Formula  Space group  System  Theory  Remark  Result  expt.
SrSnF6  Fm-3m  -  DFT (r2SCAN)  -  calculated widest gap near the Fermi level 6.703 eV; calculated gap between filled and empty levels 6.703 eV  -
TiNb2Mo3  P4/mmm  substitutional Hf on the Nb site (Hf(Nb)), 1-in-8 replacement  PET-OMat-S (machine-learned potential)  -  substitution energy 0.28 eV  -
MoCuRu3Ni3  Pmm2  -  DFT-PBEsol  -  formation energy 0.09 eV/atom  -
LuCuIn  P31m  substitutional Zr on the Lu site (Zr(Lu)), 1-in-9 replacement  optB88-vdW  doubtful: it includes the strain energy of another functional's geometry  substitution energy 0.56 eV  -
Na2HgSnSe4  I-4  substitutional In on the Hg site (In(Hg)), 1-in-4 replacement  hybrid DFT (HSE06)  -  substitution energy 0.07 eV  -
Nb2Si  I4/mcm  -  hybrid DFT (HSE06)  -  calculated band gap 0.00 eV  -
Fe3Sn  P63/mmc  -  DFT (r2SCAN)  -  net magnetic moment 1.89 μB/atom  saturation moment per atom 1.7 μB (single crystal, 2 K, SQUID magnetometry)
double perovskite MgLa2GeO6  -  substitutional Ca on the La site (Ca(La)), 1-in-8 replacement  DFT (r2SCAN)  -  net spin moment of the cell 0.956 μB; largest spin moment on one atom 0.047 μB  -